DFT results

| Compound | Symmetry | Case | Functional | Remark | Result | expt. |
|---|---|---|---|---|---|---|
| ordered In0.4Ga0.4Al0.2As | I-4m2 | +1.6% biaxial strain in the (001) plane | r2SCAN | without LO-TO splitting | maximum zone-center phonon frequency (no LO-TO splitting) 356 cm^-1 | - |
| Mg3ZnSe4 | R-3m | at 10 GPa | r2SCAN | - | relative change in volume ΔV/V0 -10.65 % | - |
| NiRh2LaB | P4/mmm | - | PBEsol+DMFT | - | largest long-lived d-shell local moment in the paramagnetic state 0.038 Bohr magnetons; highest instantaneous on-site magnetic moment of the d electrons 1.205 Bohr magnetons; m*/m_band 1.124 | - |
| CoIrGe2 | Pmc21 | - | r2SCAN | - | ΔHf -0.19 eV per atom | - |
| Na2SiTeO6 | R3 | - | RPA@r²SCAN | - | ΔHf -2.03 eV per atom | - |
| Ga2V3HfC2 | P3m1 | on the lattice of HfV3Al2C2 | HSE06 | - | theoretical band gap 0.00 eV | - |
| monoclinic WMgO4 | - | +2.25% shear strain between [100] and [010] | PBEsol | - | lowest ω_opt(Γ) (< 0 if imaginary) 97.61 cm^-1; relative permittivity εr (electronic contribution, averaged over directions) 4.411; n_avg (long-wavelength limit, mean over directions) 2.100 | unstrained WMgO4 (P2/c): refractive index = 2.0478 (at 633 nm, middle principal value, prism coupler) |
| Pd5Ti | Cmmm | - | EAM (force field) | - | volume 15.4 Å³/atom | - |
| YCaSe2 | R-3m | - | HSE06 | - | theoretical band gap 0.00 eV | - |
| CaCu4P2 | R-3m | - | MACE-MPA-0 (machine-learned potential) | - | bulk modulus B 98 GPa | - |
| RuIrMn2Y2Ge4 | C222 | - | PET-OMat-S (machine-learned potential) | - | isotropic aggregate VS 2.639 km s⁻¹; Debye temperature from elastic constants 337.6 K | - |
| KNO3 | R3m | - | HSE06 | - | volume 16.1 Å³/atom | volume = 15.92 Å³/atom (diffraction) |
| ordered Ta1.5Nb0.5TiC3 | P3m1 | - | r2SCAN | - | phonon contribution to the basal-plane electrical resistivity at 300 K 22.44 μΩ-cm; phonon resistivity ρph parallel to c at T = 300 K 23.34 μΩ-cm; λe-ph 0.678; electron mean free path (EMFP) at 300 K 4.609 nm | - |
| Ag2TeI4 | I4/m | - | MACE-MPA-0 (machine-learned potential) | - | G_VRH 4.65 GPa; Hill-averaged Young's modulus 10.64 GPa; C11 11.45 GPa; C12 -3.19 GPa; C13 4.12 GPa; C33 19.31 GPa | - |
| rutile WO2 | P42/mnm | -0.5% biaxial strain in the (100) plane | TM | - | DOS within ~0.2 eV of EF 0.244 states/eV per atom; strain energy 0.697 meV atom⁻¹; average in-plane normal stress (+ tensile, − compressive) -1.798 GPa | - |
| Al4Cu2Fe | I4/mmm | - | LDA | - | DOS within ~0.2 eV of EF 0.474 states/eV per atom | - |
| orthorhombic HgO | - | -2% biaxial strain in the (001) plane | r²SCAN+D3(BJ) | - | volume 16.0 Å³/atom | unstrained HgO (Pnma): volume = 16.07 Å³/atom (diffraction) |
| ordered Sn2.5Si0.5Pb2 | R3m | - | LDA | - | volume 33.1 Å³/atom | - |
| Sn2ZnY | P4/nmm | +0.5% biaxial strain in the (001) plane | PBEsol | - | volume 22.5 Å³/atom | - |
| Ga2In3AlAs2P4 | C2 | - | SCAN | doubtful: it includes the strain energy of another functional's geometry | ΔHf -0.40 eV per atom | - |
| Rb3Cs3H3Br2Cl | Cm | - | r2SCAN | - | volume 36.7 Å³/atom | - |
| GaNbO4 | I-4 | - | PBEsol+U | - | lowest ω_opt(Γ) (< 0 if imaginary) 53.01 cm^-1 | - |
| LaAuAl | P-62m | on the lattice of LaNiAl | LDA | - | theoretical band gap 0.00 eV | - |
| Cu2Ni3La | P6/mmm | +2.4% biaxial strain in the (0001) plane, other dimensions held | HISS | - | theoretical band gap 0.00 eV | unstrained Cu2Ni3La (Haucke compound, P6/mmm): band gap = 0 eV (a metal, no gap) |
| LaPbSbO6 | P312 | -1% biaxial strain in the (11-20) plane | r2SCAN | - | relative change in the (11-20) interplanar spacing 0.981 % | - |
| MgAl2O4 spinel | Fd-3m | - | PBEsol | - | lowest ω_opt(Γ) (< 0 if imaginary) 254.3 cm^-1; lattice thermal conductivity at 300 K, averaged over x, y and z 34.15 W m-1 K-1; lattice thermal conductivity (κxx + κyy + κzz)/3 at 300 K with one isotope per element 34.56 W m-1 K-1 | thermal conductivity = 15.1 W/(m K) (spinel, ceramic) |
| Co8W | I4/mmm | - | PET-OMat-S (machine-learned potential) | - | bulk modulus B 182 GPa | - |
| D022 Al3Nb | - | -1% uniaxial strain along [100] | HSE06 | - | DOS within ~0.2 eV of EF 0.115 states/eV per atom; strain energy 1.121 meV atom⁻¹; σ (uniaxial, tension positive) -2.309 GPa | - |
| Al2Mn2YC | P4/mmm | - | PBEsol+SOC | - | DOS within ~0.4 eV of EF 0.542 states/eV per atom; highest spin moment of any atom 1.029 Bohr magnetons; largest orbital moment magnitude on any atom 0.010 Bohr magnetons | - |
| Ca2YSbO6 | R3 | - | r2SCAN | - | hole eff. mass (directional harmonic avg.) 3.129 m_e | - |
| SnAu4Sc | P6/mmm | on the lattice of YAu4Sn | HSE06 | doubtful: the k-mesh, or the interpolation on it, may be too coarse | DOS within ~0.2 eV of EF 0.354 states/eV per atom | - |
| PdSr2H4 | I4/mmm | - | PBEsol | - | volume 14.3 Å³/atom | - |